Calculated properties

## ZrCu₂Zn in No. 225
PET-OMAD-S (machine-learned potential) results
bulk modulus: 127 GPa

## Al₃AsSb₂ in No. 119
PET-OMat-S (machine-learned potential) results
bulk modulus: 54 GPa

## antifluorite sodium selenide in No. 225
DFT-LDA results
bulk modulus: 29 GPa

## LaPd2Pb in P4/mmm
DFT-LDA results
bulk modulus: 103 GPa

## δ-niobium nitride
DFT (PBEsol) results
bulk modulus: 336 GPa
expt.: bulk modulus 319 GPa (on a polycrystal)

## MgIn2GeN4 in I-4
PET-OMAD-S (machine-learned potential) results
bulk modulus: 141 GPa

## zinc selenide
DFT (PBE) results
bulk modulus: 57 GPa
expt.: bulk modulus 62 GPa (zincblende, ultrasonic)

## SnGe4Si in I-4m2
PET-OMAD-S (machine-learned potential) results
bulk modulus: 61 GPa

## silver
DFT (PBE) results
bulk modulus: 91 GPa
expt.: bulk modulus 100.7 GPa (300 K)

## CsCl-type cobalt aluminide
PET-OMAD-S (machine-learned potential) results
bulk modulus: 180 GPa
expt.: bulk modulus 162 GPa (CsCl type)

## Ni3InN in Pm-3m
DFT (PBEsol) results
bulk modulus: 210 GPa

## PtCuAl₂ in No. 156
DFT (PBEsol) results
bulk modulus: 137 GPa

## LiIrIn₂ in No. 225
PET-OMAD-S (machine-learned potential) results
bulk modulus: 110 GPa

## TiTaGe₂ in No. 99
PET-MAD-S 1.6 (machine-learned potential) results
bulk modulus: 128 GPa

## Na₄IF₃ in No. 221
PET-OMAD-S (machine-learned potential) results
bulk modulus: 29 GPa

## YGaN₂ in No. 115
optB88-vdW results
bulk modulus: 127 GPa

## SrAlGeH in P3m1
DFT (PBEsol) results
bulk modulus: 52 GPa

## lead(II) fluoride in No. 225, at 15 GPa
PET-OMAD-S (machine-learned potential) results
bulk modulus: 141 GPa
expt.: PbF2 (fluorite, Fm-3m) at ambient pressure: bulk modulus 61 GPa (mean cation polyhedral modulus, equals crystal's by symmetry)

## Al₄P₃As in No. 115
PET-MAD-S 1.6 (machine-learned potential) results
bulk modulus: 76 GPa

## TiMoC in I-4m2
r2SCAN meta-GGA results
bulk modulus: 204 GPa

## WSTe in No. 216
PET-OMAD-S (machine-learned potential) results
bulk modulus: 67 GPa

## LuNi₂Si₂ in No. 139
DFT (PBEsol) results
bulk modulus: 154 GPa

## indium antimonide
DFT (PBEsol) results
bulk modulus: 43 GPa
expt.: bulk modulus 48.31 GPa

## calcium titanate in No. 148
PET-OMAD-S (machine-learned potential) results
bulk modulus: 142 GPa
expt.: CaTiO3 (Pnma): bulk modulus 170 GPa (in situ X-ray diffraction equation of state)

## KLi₂Sb in No. 225
DFT (PBEsol) results
bulk modulus: 26 GPa

## zinc blende beryllium telluride
DFT (PBEsol) results
bulk modulus: 61 GPa
expt.: bulk modulus 66.8 GPa

## CdHgTe2 in P3m1
DFT (PBEsol) results
bulk modulus: 41 GPa

## SnGe in F-43m
DFT (PBEsol) results
bulk modulus: 53 GPa

## rhodium metal, at 5 GPa
DFT (PBEsol) results
bulk modulus: 323 GPa
expt.: Rh (fcc, Fm-3m) at ambient pressure: bulk modulus 267 GPa (300 K)

## molybdenum, at 5 GPa
DFT (PBE) results
bulk modulus: 282 GPa
expt.: Mo (bcc, Im-3m) at ambient pressure: bulk modulus 261 GPa

## Hg₄Te₃S in No. 215
DFT (PBE) results
bulk modulus: 38 GPa

## Nb₂TiC₃ in No. 71
PET-OMAD-S (machine-learned potential) results
bulk modulus: 261 GPa